Simulation summary

Crystal	Space group	System	Theory	Remark	Result	expt.
Be5Hf	#191	-	LDA (VWN)	-	density of states within about 0.2 eV of the Fermi level 0.235 states/eV per atom	-
BaAg5	P6/mmm	-	r2SCAN meta-GGA	doubtful	density of states within about 0.2 eV of the Fermi level 0.504 states/eV per atom	-
TiTaC2	#166	-	revPBE	-	density of states within about 0.2 eV of the Fermi level 0.298 states/eV per atom; mean Fermi velocity 6.711 10⁵ m/s	-
InSn	#21	-	DFT (PBEsol)	-	density of states within about 0.2 eV of the Fermi level 0.496 states/eV per atom	-
HgZnGaSb2	#10	4 GPa	PBE+D3(BJ)	-	density of states within about 0.2 eV of the Fermi level 0.394 states/eV per atom	-
Ti4GaC2Bi	#187	-0.75% uniaxial strain parallel to [0001]	r2SCAN meta-GGA	-	density of states within about 0.2 eV of the Fermi level 0.442 states/eV per atom	-
NdGdV2O6	P4/mmm	-	DFT (PBE)	-	density of states within about 0.2 eV of the Fermi level 1.340 states/eV per atom; largest spin moment on one atom 6.710 μB	-
FePtPd6	P4/mmm	-	DFT (PBE)	-	density of states within about 0.2 eV of the Fermi level 1.115 states/eV per atom; spin polarisation near the Fermi level -23.39 %; largest spin moment on one atom 3.320 μB	-
BaNi2P2	I4/mmm	-2% biaxial strain in the (001) plane	DFT (PBEsol)	-	density of states within about 0.2 eV of the Fermi level 0.742 states/eV per atom; energy relative to the unstrained cell 4.625 meV/atom; mean in-plane stress, positive in tension -1.938 GPa	-
copper gallium oxide	#156	-	DFT-LDA	-	density of states within about 0.2 eV of the Fermi level 0.413 states/eV per atom; mean Fermi velocity 1.236 10⁵ m/s; largest spin moment on one atom 0.000 μB	-
BaPtIn	#187	-	DFT (PBE)	-	density of states within about 0.2 eV of the Fermi level 0.747 states/eV per atom; mean Fermi velocity 4.389 10⁵ m/s	-
LaMn2Ge2	I4/mmm	-	WC	-	density of states within about 0.2 eV of the Fermi level 0.683 states/eV per atom; spin polarisation near the Fermi level -34.22 %; largest spin moment on one atom 2.151 μB	ordered moment 3 μB (for Mn, 2 K, neutron diffraction)
ordered Hf0.75Zr0.25N	#65	biaxial ε∥ = -1.5%, (001) plane	DFT (PBE)	-	density of states within about 0.2 eV of the Fermi level 0.276 states/eV per atom	-
TaCrN2	#44	-	r2SCAN meta-GGA	-	density of states within about 0.2 eV of the Fermi level 0.345 states/eV per atom; mean Fermi velocity 2.422 10⁵ m/s; spin polarisation near the Fermi level 87.51 %; largest spin moment on one atom 1.443 μB	-
PdNiCo2Sn4	#164	-	DFT (PBE)	-	density of states within about 0.2 eV of the Fermi level 0.593 states/eV per atom	-
ordered In0.5Al0.5O	#166	-	r2SCAN meta-GGA	-	density of states within about 0.2 eV of the Fermi level 0.097 states/eV per atom	-